Crystal, Space group, System, Method, Result, experimental value
chalcopyrite GaLiTe2, -, -, an optimally tuned hybrid (PBE-based), tuned share of exact exchange at short range 35.0 %; spread of the Wannier function that it's tuned on 2.88 Å², -
ordered GeTe0.5Se0.5, P6_3mc, -, "r²SCAN with independent particles and G0W0's gap, at long wavelengths", long-wave birefringence by independent particles 0.948; long-wave refractive index by independent particles 4.31, -
PaOsSb, F-43m, -, "PET-MAD, Reuss's bound at 300 K (on a structure that the potential relaxed and DFT didn't)", Reuss bulk modulus at 300 K by a learned potential 130 GPa, -
AlTlNa2S4, I-4, -, HSE, theoretical least direct gap 3.08 eV; density 3.33 g/cm³, -
Cd2Rh, P4/mmm, -, GGA-PBE, volume 21 Å³/atom, -
ScGaO3, C2/m, temperature: 300, Boltzmann equation in r²SCAN, mean lattice thermal conductivity in r2SCAN at 300 K 22.0 W/(m K), -
SnGe, F-43m, -, r²SCAN+rVV10, density 5.59 g/cm³; energy above competing phases 29 meV/atom; cohesive energy 3.73 eV/atom; states at Fermi level 0.00 per eV per atom, -
Hg2SO4, C2, -, r²SCAN+rVV10, net magnetic moment 0.0 μB/atom, -
LiSiON, Pca21, -, r²SCAN+rVV10, density 2.79 g/cm³; energy above competing phases -14 meV/atom; cohesive energy 5.60 eV/atom, -
TaNa3SeS3, R3m, -, r²SCAN, density 3.72 g/cm³; cohesive energy 4.11 eV/atom, -
Y2RuSn, Fm-3m, -, r²SCAN, net magnetic moment 0.0 μB/atom, -
gamma-SnF2, -, -, r²SCAN+rVV10, formation energy -2.4 eV/atom, "SnF2 (C2/c): formation enthalpy = -672.1 kJ/mol, or -2.322 eV per atom (at 298 K, by solution calorimetry)"